Computed values

- SrCsSb (P6_3/mmc, no. 194): HSE06 hybrid DFT calculated Eg^dir 1.443 eV, harmonic average of the effective mass of holes over crystal directions 0.173 m₀
- HfPt2Se6 (C2/m): HSE06+D3(BJ) calculated Eg^dir 1.609 eV, median optical transition energy 3.711 eV
- HgZn2Te3 (P1, no. 1), +1.2% uniaxial strain along [001]: HSE06 hybrid DFT calculated Eg^dir 0.787 eV, energy difference ΔE with respect to the unstrained lattice 0.705 meV atom⁻¹, uniaxial stress (tension positive) 0.699 GPa
- SnPbSrO4 (Cmcm, no. 63): HSE06 hybrid DFT calculated Eg^dir 4.091 eV
- InAl4As4Sb (I-4m2), on the lattice of GaAl4As4Sb: BLYP calculated Eg^dir 1.239 eV
- CuNCO (Pm, no. 6): HSE06 hybrid DFT calculated Eg^dir 2.432 eV, median optical transition energy 5.556 eV
- C2Sb2O6S2 (C2/c), at 6 GPa: DFT-LDA calculated Eg^dir 1.643 eV
- ZnHgS2 (P6_3mc, no. 186), on the lattice of HgZnSe2: HSE06 hybrid DFT calculated Eg^dir 0.841 eV
- MgPbSeTe (Pmn2_1, no. 31): DFT-LDA calculated Eg^dir 1.445 eV
- β-Li3TaO4 (C2/c), at 5 GPa: HSE06 hybrid DFT calculated Eg^dir 6.182 eV; vs lab value: Li3TaO4 (C2/c) at ambient pressure: smallest direct gap = 4.85 eV (diffuse reflectance)
- CdSbI (P2_1/m, no. 11): HISS calculated Eg^dir 0.858 eV
- scandium oxybromide (C2/m, no. 12): optB86b-vdW calculated Eg^dir 3.319 eV
- C6H4Br2S (P21/c), at 1 GPa: DFT-LDA calculated Eg^dir 2.590 eV
- RbF5 (I4_1/amd, no. 141): DFT (PBEsol) calculated Eg^dir 1.153 eV
- TaMg2N3 (C2/c, no. 15), +1.5% uniaxial strain along [010]: DD-RSH-CAM calculated Eg^dir 3.892 eV
- SnAt2 (R-3m): TASK calculated Eg^dir 2.036 eV